When In2CS [R3m] is calculated with HSE, the computed smallest direct gap is 0.418 eV.
We ran DFT-LDA on Mo4ZrN5 [Immm] and found that its density of states within about 0.2 eV of the Fermi level is 0.504 states/eV per atom.
When Cr2As [P4/nmm] (+2% biaxial strain in the (001) plane, other dimensions held) is calculated with GGA-PBE (remark: doubtful), the net magnetic moment is 0.00 μB per atom.
We ran MACE-MPA-0 (machine-learned potential) on Bi4PO4I [C2/m] and found that its volume is 21.4 Å³ per atom.
We ran GFN1-xTB (tight binding) on InGa3O6 [R-3] (R-3-ordered, unlike-pair fraction 50%) and found that its energy relative to the R3 order is 6.571 meV/atom.
Experiment gives WS2 (P63/mmc) a band gap of 1.35 eV (indirect, bulk). We ran HSE on tungsten disulfide (WS2) [P63/mmc] and found that its computed band gap is 1.41 eV.
We ran RPBE on calcium hydride chloride (CaHCl) [P4/nmm] (with the lattice vectors of SrHCl) (remark: without LO-TO splitting) and found that its highest zone-center phonon frequency is 898 cm⁻¹.
Experiment gives InF3 (R-3c) a band gap of 8.2 eV. When indium fluoride (InF3) [Pm-3m] is calculated with DFT-LDA, the computed smallest direct gap is 4.557 eV.
We ran GGA-PBE on BePdF6 [R-3] ((0001) plane strained biaxially by -3.6%, remaining dimensions unchanged) and found that its mean distance to the nearest neighbour is 1.772 Å, its shortest distance from Be to its first shell of neighbours is 1.748 Å and its longest distance from Be to its first shell of neighbours is 1.748 Å.
Measurements on VC (Fm-3m) find a formation enthalpy of -100.9 kJ/mol (298 K). When rock-salt VC [Fm-3m] is calculated with MS2 (remark: doubtful: it includes the strain energy of another functional's geometry), the formation energy is -0.41 eV per atom.
When a two-dimensional (2D) nanosheet of Mg2H2O3 (in-plane strain: +1.5%, biaxial) is calculated with HSE06@PBE, the electron affinity is 0.91 eV.
We ran optB88-vdW on Pt2SSe3 [P-1] (remark: doubtful: it relaxed to a cell whose proportions differ from the given one's by over 8%) and found that its density of states within about 0.4 eV of the Fermi level is 0.177 states/eV per atom and its energy relative to the Pm order is -0.621 meV/atom.
When MgGa2SiO6 [P-6m2] (P = 4.5 GPa) is calculated with GGA-PBE, the lattice constant a is 3.170 Å, the lattice constant c is 11.60 Å, the density is 4.736 g/cm³, the mean distance to the nearest neighbour is 1.825 Å, the shortest distance from Ga to its first shell of neighbours is 1.933 Å and the longest distance from Ga to its first shell of neighbours is 1.933 Å.
We ran GGA-PBE on AuCu3Sb4 [P2/m] and found that its volume is 21.3 Å³ per atom.
We ran MS2 on Mo2Pd2NiSi4 [P3m1] and found that its density of states within about 0.2 eV of the Fermi level is 0.466 states/eV per atom.
When AuInSn [Cm] is calculated with GGA-PBEsol, the volume is 24.6 Å³ per atom.
We ran HSE06@PBE on ZnCdW2O8 [P2] and found that its computed smallest direct gap is 4.776 eV.
When SnSi3 [P3m1] (on the lattice of GeSi3) is calculated with GGA-PBE, the density of states within about 0.2 eV of the Fermi level is 0.114 states/eV per atom.
As measured, unstrained CuInO2 (R-3m) has a volume of 13.60 Å³/atom (diffraction). When copper indium oxide (CuInO2) [P3m1] (ε_[0001] = +2%, uniaxial) is calculated with PBE+D3(BJ), the volume is 14.3 Å³ per atom.
In the lab, KTaO3 (Pm-3m) shows an electron mass of 0.8 m_e (perovskite, density-of-states, Seebeck coefficient). When cubic potassium tantalate is calculated with DFT-LDA, the mean electron effective mass is 0.38 electron masses.
When Ga4PAs2Sb [Pm] is calculated with GFN1-xTB (tight binding), the shear modulus (Hill average) is 28.54 GPa, the Young's modulus (Hill average) is 73.79 GPa, the Poisson's ratio (Hill average) is 0.293, the Vickers hardness (empirical estimate) is 4.309 GPa, the longitudinal speed of sound in a polycrystal is 4.475 km/s and the transverse speed of sound in a polycrystal is 2.422 km/s.
When NbMoAs2 [Pmm2] (+3% biaxial strain in the (010) plane) is calculated with PET-OMAD-S (machine-learned potential), the energy relative to the unstrained cell is 17.96 meV/atom and the mean in-plane stress, positive in tension is 5.525 GPa.
When SnSiO4 [Cmmm] (+1.6% uniaxial strain along [100]) is calculated with r²SCAN, the computed smallest direct gap is 2.832 eV.
We ran GGA-PBE on HfZr3O8 [P-4m2] ((001) plane strained biaxially by +1.5%, remaining dimensions unchanged) and found that its energy relative to the unstrained cell is 8.403 meV/atom and its mean in-plane stress, positive in tension is 7.847 GPa.